Computed values

Compound & Space group & Theory & Remark & Density of states within about 0.2 eV of the Fermi energy [states/eV per atom] & Spin polarization around the Fermi energy [%] & Largest single-site spin moment (m$_{max}$) [μ_B] & lab value \\
\hline
BaMn2Sb2 & I4/mmm & r2SCAN & not the ground state & 0.692 & -37.23 & 3.886 & ordered moment = 3.83 μB (tetragonal ThCr2Si2-type, single crystal, for Mn, 6 K, single-crystal neutron diffraction) \\